{"compound": "CsYCdCl6", "space_group": "P312", "method": "HSE06", "calculated smallest direct gap [eV]": 5.579}
{"compound": "Si7C", "space_group": "Amm2", "system": "lattice parameters set to Ge7C values", "method": "r2SCAN", "lowest optical phonon at the zone centre (negative if imaginary) [cm⁻¹]": 128.3}
{"compound": "VTaRh6", "space_group": "P4/mmm", "method": "r2SCAN+SOC", "density of states within about 0.2 eV of the Fermi level [states/eV per atom]": 0.487}
{"compound": "ScGaAl2N4", "space_group": "P3m1", "system": "uniaxially strained by +1% along [0001]", "method": "r2SCAN+D3(BJ)-ATM", "volume [Å³/atom]": 11.6}
{"compound": "zinc-blende GaN", "space_group": "F-43m", "system": "+2.4% shear strain between [110] and [001]", "method": "HSE06+BSE", "refractive index at 589 nm with excitons": 2.554, "expt.": "unstrained GaN (zincblende, F-43m): refractive index 2.5 (at 413 nm)"}
{"compound": "PtCu3", "space_group": "C2/m", "system": "lattice parameters set to PtAu3 values", "method": "PBEsol", "density of states within about 0.2 eV of the Fermi level [states/eV per atom]": 0.465, "mean Fermi velocity [10⁵ m/s]": 5.780}
{"compound": "VPtGa", "space_group": "P63/mmc", "method": "optB88-vdW", "remark": "not the ground state; doubtful", "formation energy [eV/atom]": -0.44}
{"compound": "CsTcF6", "space_group": "Fm-3m", "method": "rSCAN", "volume [Å³/atom]": 28.6}
{"compound": "In4TeSe2S", "space_group": "Cm", "system": "biaxially strained by -3% in the (100) plane", "method": "r2SCAN+D3(BJ)", "remark": "without LO-TO splitting", "highest zone-center phonon [cm-1]": 286}
{"compound": "TiVSi2C4", "space_group": "Pm", "method": "PBEsol", "calculated band gap [eV]": 0.00}
{"compound": "Cd5Hg3S8", "space_group": "P3m1", "method": "LDA", "remark": "doubtful: the gap is so narrow that the bands may be crossed or inverted", "calculated smallest direct gap [eV]": 0.135}
{"compound": "Hf2Ge", "space_group": "I4/mcm", "system": "uniaxially strained by +3% along [100]", "method": "r2SCAN", "volume [Å³/atom]": 19.5}
{"compound": "zinc aluminum selenide", "space_group": "I-42m", "method": "HSE06", "calculated smallest direct gap [eV]": 3.116, "expt.": "ZnAl2Se4 (I-4): band gap 3.52 eV (13 K, optical energy gap)"}
{"compound": "Ga4BAs5", "space_group": "I-4m2", "system": "+2% uniaxial strain along [100], other dimensions held", "method": "HSE06", "calculated band gap [eV]": 1.04}
{"compound": "GaAlNSb", "space_group": "R3m", "method": "PET-OMAD-S (machine-learned potential)", "lowest optical phonon at the zone centre (negative if imaginary) [cm⁻¹]": -31.84}
{"compound": "Sc6InAlN8", "space_group": "R3m", "method": "r2SCAN", "hole mass (harmonic mean over directions) [m_e]": 0.668}